Compound & Symmetry & System & lab value & Method & Remark & Result \\
\hline
GdHfGe & #129 & - & - & DFT-r2SCAN & - & average energy of a set of vacancies 2.21 eV \\
Mg18Hg17GaS36 & C2 & - & - & r2SCANh & - & ΔE$_{f}$ -0.96 eV per atom \\
Li$_{3}$Au$_{2}$In$_{3}$ & #160 & - & - & DFT-r2SCAN & - & ΔE$_{f}$ -0.45 eV per atom \\
Sc2TaN3 & Pnma & - & - & r2SCAN+rVV10 & - & volume per atom 10.8 Å³ per atom \\
La$_{3}$Al$_{4}$ & #71 & - & - & DFT-r2SCAN & - & shear elastic modulus 27 GPa; E 69 GPa \\
stannite Cu$_{2}$ZnSiTe$_{4}$ & - & - & band gap = 1.47 eV (tetragonal) & r2SCAN+rVV10 & - & theoretical band gap 0.49 eV \\
AgPt$_{5}$Se$_{8}$ & #216 & - & - & DFT-r2SCAN & - & volume per atom 21.5 Å³ per atom \\
YTa$_{2}$N$_{4}$ & #62 & - & - & DFT-r2SCAN & - & ρ$_{calc}$ 10.26 g/cm³; energy above the convex hull of competing phases 75 meV atom⁻¹; crystal binding energy relative to isolated atoms 7.09 eV per atom; D(E$_{F}$) 0.28 per eV per atom \\
FeTaSe$_{3}$ & #11 & - & - & DFT-HSE06 & - & theoretical band gap 0.00 eV \\
LiCuAl$_{2}$Te$_{4}$(100) surface & #82 & - & - & DFT-r2SCAN & - & specific surface energy 0.47 J/m^2 \\
KPO3 & Pnma & (001) surface & - & DFT-r2SCAN & the crystal distorts in a learned potential & semilocal electron affinity χ = E$_{vac}$ − E$_{C}$ 0.92 eV; ionization potential (semilocal DFT) 6.52 eV \\
pyrochlore LHO(111) surface & - & - & - & r2SCAN+rVV10 & - & specific surface energy 1.38 J/m^2 \\
Ti$_{16}$Sn$_{3}$VO$_{40}$ & #1 & - & - & DFT-r2SCAN & - & shear elastic modulus 99 GPa; E 252 GPa \\
Ca$_{2}$LaAgF$_{8}$ & #139 & - & - & PBE0 & - & net magnetic moment μ 0.00 Bohr magnetons per atom \\
MnZrO$_{3}$ & #148 & - & - & DFT-HSE06 & - & largest atomic magnetic moment 4.24 μB; μ$_{0M}$ 0.00 T; ferromagnetic stabilization energy relative to the lowest competing magnetic order -16 meV per magnetic atom \\
LiDySe$_{2}$(0001) surface & #166 & - & - & r2SCAN+rVV10 & 4f levels left out & IP 4.66 eV \\
BaPt$_{2}$S$_{3}$ & #92 & - & - & DFT-r2SCAN & - & shear elastic modulus 13 GPa; E 37 GPa \\
Ce$_{2}$SiBr$_{2}$ & #166 & - & - & r2SCAN+D4 & the magnetic order is undecided & largest atomic magnetic moment 1.02 μB; μ$_{0M}$ 0.00 T \\
BPrRu$_{2}$ & No. 62 & (001) facet & - & RPBE & on (001), next to B and Ru & activation barrier E$_{a}$ for dissociating gaseous N$_{2}$ on the surface, calculated with the RPBE functional 0.88 eV \\
AgInTe2 & I-42d & - & bulk modulus = 34.01 GPa (powder) & DFT-r2SCAN & - & compression modulus 42 GPa \\
CrCoAs(11-21) surface & #189 & - & - & DFT-r2SCAN & on the CoAs side of (11−21), next to Co and Cr & E$_{FS}$(H$_{2}$O dissociation, adjacent fragments, r²SCAN) -2.12 eV \\
Li$_{4}$Cr$_{3}$Ti$_{3}$Nb$_{2}$O$_{16}$ & #8 & - & - & r2SCAN+U & - & ρ$_{calc}$ 4.36 g/cm³; energy above the convex hull of competing phases 30 meV atom⁻¹ \\
(101̄1)-oriented CeRu₃B₂ surface & No. 191 & - & - & DFT-r2SCAN & - & electron work function 3.87 eV \\
NaLiTe & #129 & - & - & r2SCAN+rVV10 & - & net magnetic moment μ 0.00 Bohr magnetons per atom \\